{"compound": "MgZnSc3AlO8", "space_group": "R3m", "method": "PBEsol", "formation energy [eV atom⁻¹]": -3.09}
{"compound": "CaSiTe3", "space_group": "#160", "system": "free-standing 2D crystal, 1 layer", "method": "rev-vdW-DF2", "formation energy [eV atom⁻¹]": -0.36}
{"compound": "Al2O3 (aluminium oxide)", "space_group": "#58", "experimental value": "Al2O3 (α, R-3c): formation enthalpy -1675.7 kJ/mol", "method": "PBE", "formation energy [eV atom⁻¹]": -2.94}
{"compound": "Cu2TlS2", "space_group": "#139", "method": "PBEsol", "formation energy [eV atom⁻¹]": -0.29}
{"compound": "W3Se5S", "system": "free-standing 2D crystal", "method": "PBEsol", "formation energy [eV atom⁻¹]": -0.63}
{"compound": "Cd2AsCl", "space_group": "#160", "method": "PBEsol", "formation energy [eV atom⁻¹]": -0.33}
{"compound": "AlGaMgO4", "space_group": "#74", "method": "r2SCAN", "formation energy [eV atom⁻¹]": -2.81}
{"compound": "BaCaTa2O6", "space_group": "#225", "method": "PBE", "remark": "doubtful: it includes the strain energy of another functional's geometry", "formation energy [eV atom⁻¹]": -2.80}
{"compound": "AuCu3-type LaPb3", "experimental value": "formation enthalpy -229 kJ/mol, or -0.594 eV per atom (give or take 0.022, at 300 K, by direct isoperibol calorimetry)", "method": "rSCAN", "formation energy [eV atom⁻¹]": -0.54}
{"compound": "AlInGa6P4As4", "space_group": "#1", "method": "r2SCAN", "remark": "doubtful: it includes the strain energy of another functional's geometry", "formation energy [eV atom⁻¹]": -0.49}
{"compound": "GeSi5P2N6", "space_group": "#6", "method": "PET-OMat-S (machine-learned potential)", "formation energy [eV atom⁻¹]": -0.60}
{"compound": "2H delafossite GaCuO2", "method": "SevenNet-0 (machine-learned potential)", "formation energy [eV atom⁻¹]": -1.36}
{"compound": "HfSn3O8", "space_group": "C2/m", "method": "PBE", "formation energy [eV atom⁻¹]": -1.96}
{"compound": "HfSeTe", "space_group": "#156", "method": "MS2", "remark": "doubtful: it includes the strain energy of another functional's geometry", "formation energy [eV atom⁻¹]": -1.09}
{"compound": "Ru2CoNi3Al6", "space_group": "#65", "method": "r2SCAN+rVV10", "formation energy [eV atom⁻¹]": -0.68}
{"compound": "SnGeSb4Se8", "space_group": "#8", "system": "free-standing 2D crystal, 1 layer", "method": "PET-OMAD-S+D3(BJ) (machine-learned potential)", "formation energy [eV atom⁻¹]": -0.19}
{"compound": "SrPbHfTiO6", "space_group": "I-4", "method": "PBE", "formation energy [eV atom⁻¹]": -2.87}
{"compound": "ZrTe2", "space_group": "P-3m1", "experimental value": "formation enthalpy -294.1 kJ/mol (powder, 298.15 K, fluorine combustion calorimetry)", "method": "PET-OMAD-S (machine-learned potential)", "remark": "doubtful: it includes the strain energy of another functional's geometry", "formation energy [eV atom⁻¹]": -0.89}
{"compound": "Zr3Si3N8", "space_group": "#146", "method": "PBE", "remark": "doubtful: it includes the strain energy of another functional's geometry", "formation energy [eV atom⁻¹]": -1.05}
{"compound": "As2Se3 (arsenic(III) selenide)", "system": "free-standing 2D crystal", "method": "LDA", "remark": "doubtful: it relaxed to a cell whose proportions differ from the given one's by over 8%", "formation energy [eV atom⁻¹]": 0.03}
{"compound": "WRuN", "space_group": "#129", "method": "MACE-MPA-0 (machine-learned potential)", "formation energy [eV atom⁻¹]": -0.12}
{"compound": "RuCuAl2", "space_group": "#123", "method": "LDA", "formation energy [eV atom⁻¹]": -0.52}
{"compound": "4H-tin(IV) sulfide", "space_group": "#186", "experimental value": "SnS2 (hexagonal, P-3m1): formation enthalpy -153.6 kJ/mol (298.15 K)", "method": "SevenNet-0 (machine-learned potential)", "remark": "doubtful: it includes the strain energy of another functional's geometry", "formation energy [eV atom⁻¹]": -0.36}
{"compound": "PdZnAl", "space_group": "#216", "method": "PBE", "remark": "doubtful: it includes the strain energy of another functional's geometry", "formation energy [eV atom⁻¹]": -0.40}